1. VMnFe₄ in P6̄m2, #187: r2SCAN (remark: doubtful) net magnetization 1.79 μB per atom
2. TiO₂ in P6₂22, #180: r2SCAN (remark: without LO-TO splitting) highest Γ-point phonon frequency 990 cm⁻¹ [experimental value: TiO2 (rutile, P42/mnm): highest zone-centre phonon 826 cm⁻¹ (single crystal, B2g mode)]
3. LiFePO4 in Pnma, -0.5% biaxial strain in the (001) plane: PET-OMat-S (machine-learned potential) mean atomic volume 10.7 Å3/atom [experimental value: unstrained LiFePO4 (Pnma): volume 10.41 Å³/atom (293 K, diffraction)]
4. Ba2FeNbO6 in Amm2, spins alternating (001) planes: PBE maximum atom-resolved spin moment 3.577 μB, energy relative to the ferromagnetically initialized state -96.64 meV per Fe atom